When Sn substituting for Si (site 2 of 2) in B3Si (Imma) (1 in 8) is calculated with rMS-RPBEl, the computed maximum bandgap in the neighbourhood of the Fermi energy is 1.241 eV and the computed HOMO-LUMO energy gap ΔEHL is 1.241 eV. In experiments on undoped B3Si (Imma), the band gap is 2.0 eV (diffuse reflectance).

We ran N12 on the (101) surface of Ge4Ni (P4/nbm) (5.7-Å-thick slab) (remark: doubtful: it includes the strain energy of another functional's geometry) and found that its surface energy γ is 0.7 J/m².

When Au substituting for Ag in ScAg2In (Fm-3m) (1 in 16) is calculated with r2SCAN+SOC, the DOS within ~0.4 eV of EF is 0.370 states/eV per atom.

When a neutral indium vacancy (V_{In}) (site 2 of 4) in AlIn7Sb8 (Amm2) (supercell size: 32 atoms, reference: pure elements) is calculated with DFT-LDA (remark: doubtful: it includes the strain energy of another functional's geometry), the ΔEf is 2.5 eV.

When the (11-20) surface of C2Nb2TaV (P3m1) (4.6-Å-thick slab) is calculated with r²SCAN, the computed VBM–CBM gap is 0.0 eV.

We ran HSE on Pd substituting for Pb (site 1 of 2) in Pb3O4 (Pbam) (1 in 12) and found that its ΔE_sub is 1.6 eV.

When Se4VY (I4_1/a) is calculated with PET-OMAD-S (machine-learned potential), the formation enthalpy is -0.9 eV/atom.

We ran HSE on a neutral native hydrogen interstitial (H_{i}) in laurionite-type BaClHO (32-site supercell) and found that its computed maximum bandgap in the neighbourhood of the Fermi energy is 5.441 eV, its computed HOMO-LUMO energy gap ΔEHL is 0.774 eV, its cell spin magnetic moment is 1 μ_B and its maximum local spin moment is 0.065 μ_B.

When a (100)-oriented film of H2INa3 (thickness: approx. 9 Å, indexing: ordered cell, substitution: Ag for outermost Na) is calculated with GGA-PBEsol, the out-of-plane distance between the outermost atoms is 6.813 Å and the first-neighbor distance from a substitutional site to the film's host atoms is 1.772 Å.

When a sheet of Hf2Ta2S3Se5 (Pm) (1 layer) is calculated with rev-vdW-DF2, the formation enthalpy is -1.1 eV/atom.

When a neutral palladium-on-platinum antisite (Pd_{Pt}) in La4Pd3Pt (Pmm2) (32-site supercell) is calculated with GGA-PBEsol, the DOS within ~0.4 eV of EF is 0.764 states/eV per atom.

When the (100) surface of RbHS (Cmcm) (9.8 Å film) is calculated with MS1, the E_vac − E_CBM is 0.9 eV.

We ran HSE on the (11-20) surface of CuNiSr2 (R3m) (6.2-Å-thick slab) and found that its DOS within ~0.2 eV of EF is 0.686 states/eV per atom.

We ran PET-OMAD-S (machine-learned potential) on a neutral selenium vacancy (V_{Se}) in CuSeY2 (P2_1/m) (supercell size: 32 atoms, reference: pure elements) and found that its ΔEf is 4.2 eV.

We ran HISS on the (11-20) surface of Mo3Ru5 (P-6m2) (6.8-Å-thick slab) and found that its DOS within ~0.2 eV of EF is 0.672 states/eV per atom.

We ran r2SCAN+D3(BJ) on Ru substituting for Mg in Mg3N2 (Ia-3) (1 in 24) and found that its ΔE_sub is 4.8 eV.